When TaAs in I41md (-2.25% biaxial strain in the (001) plane) is calculated with DFT (LDA), the strain along the (001) plane normal is 2.510 %. We ran DFT-PBE on InGaSb2 in P3m1 and found that its lowest zone-center optical phonon frequency (negative if imaginary) is 34.33 1/cm. When Cu1 H12 N2 O6 Sn1 in P1̄, No. 2 ((100) in-plane biaxial strain of -3%) is calculated with rev-vdW-DF2, the atomic volume is 7.4 Å3/atom. As measured, unstrained Cu1 H12 N2 O6 Sn1 (P-1) has a volume of 7.88 Å³/atom (diffraction). We ran DFT (r2SCAN) on C3 Mo1 N3 Nb5 in P3m1, No. 156 and found that its average DOS within approximately ±0.4 eV of the Fermi level is 0.412 states/eV per atom. When TiSi3C4 in P-4m2 (+1.2% uniaxial strain along [001]) is calculated with DFT-PBEsol, the computed direct band gap is 1.263 eV. When ordered ZnS₀.₅Se₀.₅ in P3m1, No. 156 (+3% biaxial strain in (0001), no Poisson relaxation) is calculated with DFT-PBEsol, the strain energy per atom is 17.35 meV/atom and the mean in-plane stress (negative in compression) is 4.394 GPa. We ran EAM (force field) on D022 TiAl3 in I4/mmm (+1.5% biaxial strain in the (001) plane) (remark: doubtful: it relaxed to a cell whose proportions differ from the given one's by over 8%) and found that its atomic volume is 16.9 Å3/atom. We ran DFT (LDA) on ordered GaTe₀.₂₅Se₀.₂₅S₀.₅ in P3m1, No. 156 ((0001) in-plane biaxial strain of +0.5%) and found that its strain energy per atom is 0.432 meV/atom and its mean in-plane stress (negative in compression) is 0.589 GPa. When KBeGdF6 in P21/m is calculated with PBE+U, the magnetic moment is 0.78 μB per atom. When Se in C2/m is calculated with DFT (r2SCAN), the computed band gap is 0.00 eV. Experiment gives Se (hexagonal selenium, P3121) a band gap of 1.8 eV (quoted experimental value). We ran EAM (force field) on intermetallic TaW₂Mo in C2/c, No. 15 and found that its bulk modulus K is 266 GPa. When C1 Ge3 in Pmn2₁, No. 31 is calculated with PET-OMAD-S (machine-learned potential), the Debye temperature from elastic wave velocities is 415.0 K. When O1 Si1 Zr1 in P4/nmm, No. 129 is calculated with DFT-PBEsol, the bulk modulus K is 186 GPa. We ran HSE06@PBE on Pb4Zr2Sb2O13 in Imm2 and found that its computed direct band gap is 3.501 eV. We ran DFT-PBEsol on the strontium zirconium oxide SrZr₃O₆ in P4/mmm, No. 123 and found that its atomic volume is 13.7 Å3/atom. When intermetallic LiPdGa₂ in Fm3̄m, No. 225 is calculated with DFT-PBEsol, the density is 7.480 g/cm³, the average nearest-neighbour interatomic distance is 2.632 Å, the a-axis lattice constant is 6.078 Å and the mean Ga-site bond distance (CN = 8) is 2.632 Å. Experimentally, LiPdGa2 (Fm-3m) has a = 6.055 Å (diffraction).